Computed values

Task: estimate the PET-OMat-S (machine-learned potential) result for rhombohedral Pt4AgPdSn2 intermetallic (#160).
Answer: volume per atom 17 Å³/atom

Task: estimate the MACE-MPA-0 (machine-learned potential) result for orthorhombic indium aluminum phosphide (InAl2P3) (#25) (under uniaxial strain of +1% in the [010] direction).
Answer: volume per atom 23 Å³/atom

Task: estimate the DFT-LDA result for CuZr (Pm-3m) (-0.5% uniaxial strain along [110]).
Answer: volume per atom 16 Å³/atom

Q: What does DFT (PBEsol) give for orthorhombic lead iron niobium oxide (Pb2FeNbO6) (#25) (collinear AFM, moments changing sign from one (100) plane to the next)?
A: The volume per atom is 13 Å³/atom.

Q: What does DFT (PBE) give for monoclinic calcium manganese telluride (CaMnTe2) (#12)?
A: The volume per atom is 29 Å³/atom.

Q: What does DFT (PBE) give for L12 HfAl3 (Pm-3m)?
A: The volume per atom is 17 Å³/atom.

Q: What does MACE-MPA-0 (machine-learned potential) give for rhombohedral ZrGeN2 (#166)?
A: The volume per atom is 14 Å³/atom.

Task: estimate the CHGNet 0.3.0 (machine-learned potential) result for orthorhombic Fe2Co3PtNi2 intermetallic (#47) ((001)-plane biaxial strain: -2%).
Answer: volume per atom 12 Å³/atom

Q: What does MACE-MPA-0 (machine-learned potential) give for tetragonal HfZrGe2O8 (#82) ((100)-plane biaxial strain: +2%)?
A: The volume per atom is 11 Å³/atom.

Task: estimate the DFT (PBEsol) result for rhombohedral Hg2Zn5S6Te (#160).
Answer: volume per atom 22 Å³/atom

Q: What does DFT (PBEsol) give for tetragonal Cd2SSe (#123)?
A: The volume per atom is 21 Å³/atom.

Task: estimate the DFT (PBEsol) result for hexagonal Hf5CoSn3 intermetallic (#193).
Answer: volume per atom 20 Å³/atom

Q: What does SevenNet-0 (machine-learned potential) give for tetragonal SnGeSi6 (#111) (under 1.5 GPa)?
A: The volume per atom is 22 Å³/atom.

Task: estimate the GFN1-xTB (tight binding) result for wurtzite BeSe (P63mc) (-1.5% biaxial strain in the (0001) plane).
Answer: volume per atom 17 Å³/atom

Q: What does DFT (PBEsol) give for monoclinic In2Al2PAs3 (#8) (under uniaxial strain of -1.6% in the [010] direction)?
A: The volume per atom is 24 Å³/atom.

Task: estimate the DFT (PBE) result for tetragonal ErDy4Mn6In18 intermetallic (#82).
Answer: volume per atom 24 Å³/atom

Q: What does DFT (PBE) give for tetragonal hafnium thallium aluminum arsenide (HfTlAlAs2) (#115)?
A: The volume per atom is 28 Å³/atom.

Q: What does DFT-LDA give for rhombohedral potassium tantalum niobium oxide (K2TaNbO6) (#160)?
A: The volume per atom is 12 Å³/atom.

Task: estimate the DFT (PBEsol) result for cubic sodium oxide (Na2O) (#224).
Answer: volume per atom 21 Å³/atom
Experiment gives Na2O (Fm-3m) a volume of 14.25 Å³/atom (diffraction).

Task: estimate the DFT (PBEsol) result for orthorhombic ZnSiN2 (Pna21) (at 5 GPa).
Answer: volume per atom 10 Å³/atom

Q: What does rVV10 give for hexagonal GePbC2 (#187)?
A: The volume per atom is 19 Å³/atom.

Q: What does DFT-LDA give for CdZnW2O8 (P2) (+1.5% uniaxial strain along [010])?
A: The volume per atom is 11 Å³/atom.

Q: What does PET-OMat-S+D3(BJ) (machine-learned potential) give for monoclinic tungsten molybdenum sulfide (WMo4S10) (#8)?
A: The volume per atom is 17 Å³/atom.

Task: estimate the DFT (r2SCAN) result for tetragonal Pb4SeSTe2 (#123).
Answer: volume per atom 32 Å³/atom

Q: What does PBE+D3(BJ) give for cubic SiO2 (#227) (under uniaxial strain of +3.6% in the [001] direction)?
A: The volume per atom is 17 Å³/atom.
Experimentally, unstrained SiO2 (Fd-3m) has a volume of 15.04 Å³/atom (diffraction).

Q: What does PET-MAD-S 1.6 (machine-learned potential) give for Si (Pm-3m)?
A: The volume per atom is 16 Å³/atom.
When Si (Fd-3m) is measured, the volume is 20.02 Å³/atom (298 K, diffraction).

Q: What does PET-MAD-S 1.6 (machine-learned potential) give for NaNbS2 (P63/mmc)?
A: The volume per atom is 18 Å³/atom.
Experiment gives it a volume of 17.81 Å³/atom (diffraction).

Q: What does PET-OMat-S (machine-learned potential) give for rhombohedral Sn2Si2CGe3 (#160) (under 3 GPa)?
A: The volume per atom is 22 Å³/atom.

Q: What does DFT (PBEsol) give for InGaBSb3 (P3m1)?
A: The volume per atom is 27 Å³/atom.

Q: What does Stillinger-Weber (force field) give for tetragonal cadmium zinc sulfide (CdZnS2) (#115)?
A: The volume per atom is 22 Å³/atom.

Task: estimate the DFT (PBEsol) result for orthorhombic Hf2Zr2NbC3N2 (#44) ((100)-plane biaxial strain: -1.5%).
Answer: volume per atom 12 Å³/atom

Q: What does DFT (PBEsol) give for rhombohedral In4AlNP4 (#160)?
A: The volume per atom is 22 Å³/atom.